First-principles data

compound & symmetry & case & method & remark & result & lab value \\
\hline
Sn$_3$BiSbSe$_6$ & P312 & - & LDA+SOC & doubtful: it includes the strain energy of another functional's geometry & excess enthalpy over a mechanical mixture of P-31m Sn$_3$Sb$_2$Se$_6$ and P-31m Sn$_3$Bi$_2$Se$_6$ 0.959 meV atom⁻¹ & - \\
Pb$_2$HgSnSe$_4$ & P2/m & - & DFT (PBEsol) & without LO-TO splitting & maximum zone-center phonon frequency (no LO-TO splitting) 146 cm⁻¹ & - \\
NiRhAl$_2$ & P3m1 & - & hybrid DFT (HSE06) & without LO-TO splitting & maximum zone-center phonon frequency (no LO-TO splitting) 390 cm⁻¹ & - \\
Hf2GeN4 & I-42d & +2.4% uniaxial strain along [001] & PET-OMAD-S+D3(BJ) (machine-learned potential) & - & E$_{strain}$ 5.090 meV atom⁻¹; uniaxial stress (tension positive) 5.494 GPa & - \\
In$_2$Al$_2$P$_3$As & R3m & - & DFT (r2SCAN) & - & ε$_s$ 11.3 & - \\
BiSbNb$_2$O$_8$ & Cm & - & hybrid DFT (HSE06) & doubtful: the cell and its end members may not have kept one structure & excess enthalpy over a mechanical mixture of Cmc21 BiNbO$_4$ and Cmc21 SbNbO$_4$ 11.30 meV atom⁻¹ & - \\
SrMg3Ag2 & P6/mmm & - & PET-OMat-S (machine-learned potential) & - & bulk modulus K 39 GPa & - \\
MgCd$_2$Se$_3$ & Cmc2$_1$ & -1% biaxial strain in the (001) plane & hybrid DFT (HSE06) & - & calculated band-gap energy 2.22 eV & - \\
barium cadmium tantalate & P-3m1 & - & r²SCANh & - & calculated direct band gap 5.128 eV & - \\
Sr$_2$CuAgP$_2$ & P-6m2 & - & DFT (PBEsol) & - & single-crystal elastic constant C44 39.02 GPa; ν$_H$ 0.241; longitudinal sound speed in the polycrystalline material 4.856 km/s; transverse sound velocity v$_t$ of the polycrystalline aggregate 2.835 km/s; Debye temperature derived from elastic moduli 337.3 K & - \\
InGaN$_2$ & P-4m2 & - & DFT (PBEsol) & doubtful: two programs disagree under PBEsol & lattice thermal conductivity in the c direction at room temperature 74.31 W m-1 K-1 & - \\
Tl$_2$PdHgCl$_6$ & C2/m & +4.5% shear strain between [001] and [010] & DFT (r2SCAN) & - & ε$_s$ 11.2 & - \\
Ba$_2$TlInSb$_2$ & Cm & - & DFT (r2SCAN) & - & directionally averaged hole effective mass (harmonic mean) 0.376 mₑ; Voigt–Reuss–Hill shear modulus 17.94 GPa; E$_{VRH}$ 44.97 GPa; largest normal-mode wavenumber at the simulation cell's Brillouin-zone center 131.5 cm⁻¹; excess enthalpy over a mechanical mixture of P63mc BaTlSb and P63mc BaInSb 1.560 meV atom⁻¹; ν$_H$ 0.254 & - \\
LaZrCu$_2$Sb$_2$ & P-3m1 & - & DFT (PBEsol) & doubtful: the average over energy may be far from the value at the Fermi level itself, and can even change the other way & DOS near E$_F$ (about ±0.2 eV) 0.434 states/eV per atom & - \\
CaZnSi$_2$ & R-3m & on the lattice of CaZnGa2 & r²SCAN+D3(BJ)+SOC & - & DOS near E$_F$ (about ±0.2 eV) 0.381 states/eV per atom; average Fermi velocity 6.757 10⁵ m/s & - \\
lithium iodate & P6$_3$ & at 10 GPa & DFT (PBEsol) & - & lowest Γ-point phonon frequency excluding acoustic modes (imaginary reported as negative) 175.3 cm⁻¹; direction-averaged lattice contribution to the thermal conductivity at room temperature 6.226 W m-1 K-1; phonon thermal conductivity perpendicular to the c-axis at room temperature 5.792 W m-1 K-1; lattice thermal conductivity in the c direction at room temperature 7.093 W m-1 K-1; average κ$_L$ at room temperature (isotopically pure) 6.238 W m-1 K-1 & LiIO3 (P63) at ambient pressure: thermal conductivity 1.27 W/(m K) (in the basal plane, 298 K), thermal conductivity 1.27 W/(m K) (in the basal plane, 300 K), thermal conductivity 0.65 W/(m K) (along c, 298 K) \\
La$_2$Pd$_2$SiAs & P-6m2 & at 2 GPa & PET-OMat-S (machine-learned potential) & - & lowest Γ-point phonon frequency excluding acoustic modes (imaginary reported as negative) -36.30 cm⁻¹ & - \\
BaAuCdGe$_2$ & I-4m2 & - & DFT (PBEsol) & - & bulk modulus K 66 GPa & - \\
VRuSi & I4mm & - & TM & - & DOS near E$_F$ (about ±0.2 eV) 0.605 states/eV per atom; average Fermi velocity 3.519 10⁵ m/s & - \\
ε-Ti2N & P42/mnm & -3% biaxial strain in the (110) plane, other dimensions held & MACE-MPA-0 (machine-learned potential) & without LO-TO splitting & maximum zone-center phonon frequency (no LO-TO splitting) 650 cm⁻¹ & - \\
wurtzite cadmium monosulfide & - & -0.75% uniaxial strain along [1-100] & HISS+SOC & - & calculated direct band gap 2.666 eV; E$_{strain}$ 0.250 meV atom⁻¹; uniaxial stress (tension positive) -0.415 GPa & unstrained CdS (P63mc): band gap 2.4 eV (bulk) \\
rock salt magnesium selenide & - & - & PET-OMAD-S (machine-learned potential) & - & Debye temperature derived from elastic moduli 382.1 K & - \\
Hf$_2$CuSn & P4/mmm & - & DFT (LDA) & - & formation energy per atom -0.24 eV per atom & - \\
YInOSe$_2$ & P4/nmm & - & DFT (PBEsol) & - & lowest Γ-point phonon frequency excluding acoustic modes (imaginary reported as negative) 25.22 cm⁻¹ & - \\